Calculated properties

WMo2S2Se4 (Cm) by GFN1-xTB (tight binding) => cell volume per atom 18.6 Å³ per atom
cubic LiCu$_{3}$TiSe$_{4}$ (P$\bar{4}$3m) by rev-vdW-DF2 => cell volume per atom 20.9 Å³ per atom
Si5CGe4 (I-4m2) by GFN1-xTB (tight binding) => cell volume per atom 20.1 Å³ per atom
rhombohedral indium zinc sulfide, +1% biaxial strain in the (0001) plane by r2SCAN+D3(BJ)-ATM => cell volume per atom 23.0 Å³ per atom [measured: unstrained ZnIn2S4 (R3m): volume = 22.65 Å³/atom (diffraction)]
Ba4SbICl4 (Cm), +0.5% uniaxial strain along [010] by PET-OMAD-S+D3(BJ) (machine-learned potential) => cell volume per atom 35.7 Å³ per atom
orthorhombic CaLuRh$_{2}$ (Cmmm) by HSE06 => cell volume per atom 19.3 Å³ per atom
monoclinic AlGaTeSe$_{2}$ (Cm) by HSE06+D3(BJ) => cell volume per atom 23.8 Å³ per atom
tetragonal Al$_{4}$PAs$_{3}$ (P$\bar{4}$m2) by PBEsol => cell volume per atom 22.2 Å³ per atom